DFT results

SnGeCSi5 (space group P222), uniaxially strained by -3% along [001] by r²SCAN => lattice constant a 5.314 Å, lattice constant b 5.403 Å, lattice constant c 5.222 Å, density 3.808 g/cm³, mean distance to the nearest neighbour 2.166 Å, shortest distance from Si to its first shell of neighbours 2.019 Å
LuNi5 (space group P6/mmm) by r²SCAN => lattice constant a 4.789 Å, lattice constant c 3.912 Å, density 10.01 g/cm³, mean distance to the nearest neighbour 2.457 Å [observed: a = 4.834, c = 3.969 Å (diffraction)]
CoCuAl2 (space group I4/mmm) by r²SCAN => lattice constant a 4.037 Å, lattice constant c 11.81 Å, density 6.091 g/cm³, mean distance to the nearest neighbour 2.464 Å, shortest distance from Al to its first shell of neighbours 2.454 Å, longest distance from Al to its first shell of neighbours 2.952 Å
CdI2-type TiTe2, (11-20) biaxial strain, ε = -1% by r2SCAN+D3(BJ) => lattice constant a 3.753 Å, lattice constant c 6.492 Å, density 6.311 g/cm³, mean distance to the nearest neighbour 2.748 Å, shortest distance from Ti to its first shell of neighbours 2.748 Å, longest distance from Ti to its first shell of neighbours 2.759 Å [observed: unstrained TiTe2 (CdI2 type, P-3m1): a = 3.764 Å (X-ray diffraction); unstrained TiTe2 (hexagonal, P-3m1): density 6.34 g/cm³]
HfTi2Cr2N5 (space group R3m) by r²SCAN => lattice constant a 3.043 Å, lattice constant c 36.48 Å, density 7.635 g/cm³, mean distance to the nearest neighbour 2.118 Å, shortest distance from Hf to its first shell of neighbours 2.196 Å, longest distance from Hf to its first shell of neighbours 2.200 Å
Ga3AlPAs3 (space group Pmm2), +3% uniaxial strain along [100] by HSE06 => lattice constant a 4.094 Å, lattice constant b 7.948 Å, lattice constant c 5.548 Å, density 4.525 g/cm³, mean distance to the nearest neighbour 2.422 Å, shortest distance from Ga to its first shell of neighbours 2.384 Å
NpTe2 (space group P4/nmm) by PBEsol => lattice constant a 4.359 Å, lattice constant c 8.613 Å, density 9.990 g/cm³, mean distance to the nearest neighbour 3.145 Å [observed: a = 4.424, c = 9.004 Å (ZrSiS type)]
Ta3Cr5 (space group Cmmm), uniaxially strained by +1.5% along [010] by r²SCAN => lattice constant a 6.041 Å, lattice constant b 8.727 Å, lattice constant c 4.211 Å, density 12.01 g/cm³, mean distance to the nearest neighbour 2.583 Å, shortest distance from Cr to its first shell of neighbours 2.558 Å
ZrIr2SiGe (space group I4mm), uniaxially strained by -1.5% along [001] by r²SCAN => lattice constant a 4.022 Å, lattice constant c 29.62 Å, density 11.98 g/cm³, mean distance to the nearest neighbour 2.485 Å, shortest distance from Ir to its first shell of neighbours 2.362 Å, longest distance from Ir to its first shell of neighbours 2.446 Å
Mg2Cd3S3Se2 (space group R3m) by HSE06 => lattice constant a 4.169 Å, lattice constant c 51.26 Å, density 4.131 g/cm³, mean distance to the nearest neighbour 2.537 Å
V3Al2 (space group P4/mbm), at 10 GPa by r²SCAN => lattice constant a 6.524 Å, lattice constant c 3.158 Å, density 5.109 g/cm³, mean distance to the nearest neighbour 2.439 Å, mean distance from the V site to its first shell of neighbours 2.678 Å
ordered Sn0.25Si0.75 (space group P-4m2) by r²SCAN => lattice constant a 4.031 Å, lattice constant c 5.755 Å, density 3.604 g/cm³, mean distance to the nearest neighbour 2.438 Å